[r2SCAN+rVV10] Ba3Sr2Mg2Au4 (P-3m1): cell volume per atom = 34.5 Å³ per atom
[DFT (r2SCAN)] intermetallic NiPt15Zn4 (P4/mmm, #123): cell volume per atom = 14.7 Å³ per atom
[r2SCAN+rVV10] intermetallic Au3In2Bi2 (C2/m, #12): cell volume per atom = 24.6 Å³ per atom
[DFT (r2SCAN)] LiTaS3 (C2/m): cell volume per atom = 20.1 Å³ per atom
[r2SCAN+rVV10] C12H22Co5O14 (P-1, #2): cell volume per atom = 8.8 Å³ per atom; vs lab value: volume 9.26 Å³/atom (293 K, diffraction)
[DFT (r2SCAN)] Rb2Nb3O5Cl7 (C2/c, #15): cell volume per atom = 23.1 Å³ per atom
[r2SCAN+rVV10] ZnC2H6 (P21/c, #14): cell volume per atom = 9.2 Å³ per atom
[r2SCAN+rVV10] YAgBi2 (P4/nmm): cell volume per atom = 25.9 Å³ per atom
[DFT (r2SCAN)] CmSF (P4/nmm, #129): cell volume per atom = 17.6 Å³ per atom
[r2SCAN+rVV10] lithium thallium yttrium chloride (LiTlY2Cl8) (P2/m, #10): cell volume per atom = 28.0 Å³ per atom
[r2SCAN+rVV10] Cs2AuZnO (P21/m): cell volume per atom = 27.7 Å³ per atom
[DFT (r2SCAN)] palladium chromium selenide (Pd2CrSe4) (P4122, #91): cell volume per atom = 20.8 Å³ per atom
[r2SCAN+rVV10] lithium yttrium protactinium selenide (Li2Y2PaSe6) (C2/m, #12): cell volume per atom = 25.3 Å³ per atom
[r2SCAN+rVV10] potassium neodymium promethium sulfide (K2NdPmS4) (P2/m, #10): cell volume per atom = 27.2 Å³ per atom
[DFT (r2SCAN)] neodymium cobalt boride (NdCo12B6) (R-3m, #166): cell volume per atom = 9.9 Å³ per atom
[r2SCAN+rVV10] C26H30N8NiS4 (P-1): cell volume per atom = 10.2 Å³ per atom
[DFT (r2SCAN)] intermetallic Mg5Ag (P-62m, #189): cell volume per atom = 20.6 Å³ per atom
[DFT (r2SCAN)] lanthanum hafnium nitride (LaHf4N6) (Cmcm, #63): cell volume per atom = 12.9 Å³ per atom
[DFT (r2SCAN)] zirconium cobalt boride (ZrCo3B2) (P6/mmm, #191): cell volume per atom = 10.1 Å³ per atom; vs lab value: volume 10.39 Å³/atom (diffraction)
[DFT (r2SCAN)] intermetallic La2Pt3AgSn4 (P-4m2, #115): cell volume per atom = 23.1 Å³ per atom
[r2SCAN+rVV10] calcium lanthanum silver selenide (Ca2LaAgSe4) (P2/m, #10): cell volume per atom = 26.1 Å³ per atom
[DFT (r2SCAN)] intermetallic NbCoRuIn (F-43m, #216): cell volume per atom = 15.4 Å³ per atom
[DFT (r2SCAN)] Nb6VRu5 (Cmmm): cell volume per atom = 15.7 Å³ per atom
[r2SCAN+rVV10] KInS2 (C2/c): cell volume per atom = 27.7 Å³ per atom; vs lab value: volume 27.91 Å³/atom (diffraction)
[DFT (r2SCAN)] NaBa4Ga2B8O18Br3 (P42nm, #102): cell volume per atom = 14.4 Å³ per atom
[DFT (r2SCAN)] intermetallic CaCuZn (Pmma, #51): cell volume per atom = 20.6 Å³ per atom
[r2SCAN+rVV10] sodium cerium uranium sulfide (Na2Ce2US6) (C2/m, #12): cell volume per atom = 26.1 Å³ per atom
[DFT (r2SCAN)] β-BiBO: cell volume per atom = 10.4 Å³ per atom; vs lab value: BiB3O6 (C2): volume 11.13 Å³/atom (diffraction)
[r2SCAN+rVV10] K3Sr2Cl7 (I4/mmm): cell volume per atom = 34.7 Å³ per atom
[r2SCAN+rVV10] C15H9BrCl2O (P-1, #2): cell volume per atom = 11.3 Å³ per atom
[DFT (r2SCAN)] intermetallic Ti2V3Cr (R-3m, #166): cell volume per atom = 14.7 Å³ per atom
[r2SCAN+rVV10] cesium lithium thulium bromide (Cs2LiTmBr6) (Fm-3m, #225): cell volume per atom = 32.3 Å³ per atom